Sr₃Si₂P₄ [C2/c] (using the Sr₃Si₂As₄ cell parameters) was studied in GGA-PBEsol, where its direction-averaged hole mass mh (harmonic mean) equals 1.496 m₀.

HfTi2SiO8 [C2/m] was studied in MACE-MPA-0 (machine-learned potential), where its formation energy per atom equals -3.2 eV atom⁻¹.

Within GGA-PBEsol, Fe₂Co₃Ni₃ [R3̄m] is found to have a DOS within ~0.2 eV of EF of 1.425 states/eV per atom, a spin polarization near the Fermi level of -77.26 % and a largest on-site spin moment of 2.615 μ_B.

rock salt YSe was studied in DFT-LDA (remark: without LO-TO splitting), where its highest phonon wavenumber at q = 0 (without LO–TO splitting) equals 222 cm⁻¹.

YInB₂N₄ [R3m] was studied in PET-OMAD-S+D3(BJ) (machine-learned potential), where its formation energy per atom equals 0.2 eV atom⁻¹.

ZrSiS [P4/nmm] (biaxially strained by -1.2% in the (001) plane) was studied in MACE-MPA-0+D3(BJ) (machine-learned potential), where its energy difference ΔE with respect to the unstrained lattice equals 5.461 meV/atom and its mean biaxial stress (tension positive) equals -4.513 GPa.

Within r²SCAN, ZrTiO₄ [Pmmm] (under uniaxial strain of +2% in the [001] direction) is found to have a lattice parameter a of 3.105 angstrom, a cell parameter along the b axis of 6.701 angstrom, a c of 6.864 angstrom, a crystal density of 4.724 g/cc, a mean nearest-neighbour (NN) spacing of 2.015 angstrom and a minimum distance from Zr to its nearest neighbors of 2.057 angstrom. As measured, unstrained ZrTiO4 (orthorhombic, Pbcn) has a density of 5.15 g/cm³ (theoretical density from unit cell).

Within rSCAN, FePtMn₂ [F4̄3m] is found to have a DOS within ~0.2 eV of EF of 0.760 states/eV per atom, a mean Fermi velocity ⟨vF⟩ of 3.720 10⁵ m/s, a spin polarization near the Fermi level of -63.61 % and a largest on-site spin moment of 3.648 μ_B.

O3-type NaCrS₂ was studied in MACE-MPA-0 (machine-learned potential), where its V/N equals 18 Å^3/atom. Experimentally, it has a volume of 17.67 Å³/atom (4 K, diffraction).

Within PBE+D3(BJ), InSbS₃ [C2/m] is found to have a direction-averaged hole mass mh (harmonic mean) of 0.713 m₀.

PtLi [Pm-3m] was studied in DFT-LDA, where its DOS within ~0.2 eV of EF equals 0.353 states/eV per atom and its mean Fermi velocity ⟨vF⟩ equals 9.956 10⁵ m/s.

Within MACE-MPA-0 (machine-learned potential), Y2HgSe4 [P3m1] (at 1.5 GPa) is found to have a V/N of 34 Å^3/atom.

Cs3ClBr2 [P-6m2] was studied in GGA-PBE, where its second-order elastic constant C33 equals 22.90 GPa, its second-order elastic constant C44 equals 5.91 GPa, its Poisson's ratio (Voigt–Reuss–Hill average) equals 0.301, its polycrystalline longitudinal elastic wave velocity vl equals 2.250 km/s, its transverse wave speed cT in a polycrystalline solid equals 1.201 km/s and its Debye temperature (elastic) equals 109.7 K.

Within PBEsol+U, TiO₂ [Fd3̄m] is found to have a V/N of 24 Å^3/atom. As measured, TiO2 (P42/mnm) has a volume of 10.41 Å³/atom (diffraction).

Within Stillinger-Weber (force field), CdHgS₂ [P3m1] (using the CdHgSe₂ cell parameters) is found to have a second-order elastic constant C44 of 26.52 GPa, a Poisson's ratio (Voigt–Reuss–Hill average) of 0.236, a polycrystalline longitudinal elastic wave velocity vl of 3.882 km/s, a transverse wave speed cT in a polycrystalline solid of 2.281 km/s and a Debye temperature (elastic) of 248.2 K.

WMnB₈ [P2/m] was studied in MS2, where its magnetic moment equals 0.1 Bohr magnetons per atom.

Within HSE06@PBE, Ga2TeSe [P-6m2] (-3% biaxial strain in the (0001) plane, other dimensions held) is found to have a calculated energy gap of 1.0 eV. Experiment gives GaTe0.5Se0.5 (alloy, monoclinic, C2/m) a band gap of 1.8 eV (nanostructure, photoluminescence).

Within RPBE, SnSiO4 [F-43m] (at 1 GPa) (remark: doubtful) is found to have a direction-averaged hole mass mh (harmonic mean) of 2.574 m₀.

Within GGA-PBE, ScTaO4 [P21] is found to have an electron effective mass of 2.38 m₀.

Within PET-OMat-S (machine-learned potential), Ru2CoNiSi8 [Cm] (-2% uniaxial strain along [010]) is found to have a V/N of 14 Å^3/atom.

spinel MgCr₂S₄ (pressurized to 5 GPa) was studied in AM05, where its V/N equals 18 Å^3/atom.

MgScAlO4 [R3m] (+1% biaxial strain in the (0001) plane) was studied in rigid-ion Morse (force field), where its V/N equals 11 Å^3/atom.

Ba2TiNbO6 [P4/mmm] was studied in SevenNet-0 (machine-learned potential), where its modulus of rigidity (Hill average) equals 81.05 GPa, its Young's modulus E in the Hill approximation equals 207.1 GPa, its second-order elastic constant C11 equals 261.6 GPa, its second-order elastic constant C12 equals 95.65 GPa, its second-order elastic constant C13 equals 103.7 GPa and its second-order elastic constant C33 equals 268.2 GPa.

CrNbS₂Se₂ [P3m1] was studied in rev-vdW-DF2, where its V/N equals 19 Å^3/atom.

LaAuAl3 [I4mm] was studied in SevenNet-0 (machine-learned potential) (remark: without LO-TO splitting), where its highest phonon wavenumber at q = 0 (without LO–TO splitting) equals 317 cm⁻¹.

TaMoS₄ [P6̄m2] was studied in GGA-PBE (remark: doubtful: it includes the strain energy of another functional's geometry), where its formation energy per atom equals -1.0 eV atom⁻¹.

Within MACE-MPA-0 (machine-learned potential), Cu₃NbSe₂S₂ [Cmm2] (biaxially strained by +1% in the (001) plane) is found to have a V/N of 23 Å^3/atom.

Within GGA-PBEsol, MnCo [Pm3̄m] is found to have a DOS within ~0.2 eV of EF of 0.903 states/eV per atom, a mean Fermi velocity ⟨vF⟩ of 3.100 10⁵ m/s, a spin polarization near the Fermi level of 81.67 %, a modulus of rigidity (Hill average) of 115.4 GPa, a Young's modulus E in the Hill approximation of 295.8 GPa and a second-order elastic constant C11 of 332.1 GPa.

Rb₂EuBe₂F₈ [R3̄m] was studied in PBE+U, where its formation energy per atom equals -3.6 eV atom⁻¹.

Ta2Nb3As5 [C2/m] was studied in PET-MAD-S 1.6 (machine-learned potential), where its V/N equals 19 Å^3/atom.

An isolated sheet of NbSSe (under an in-plane biaxial strain of +0.5%) was studied in r²SCAN (remark: doubtful), where its workfunction equals 6.0 eV.

Within GGA-PBE, CuCd₂ZnO₄ [Pm] is found to have a formation energy per atom of -0.9 eV atom⁻¹.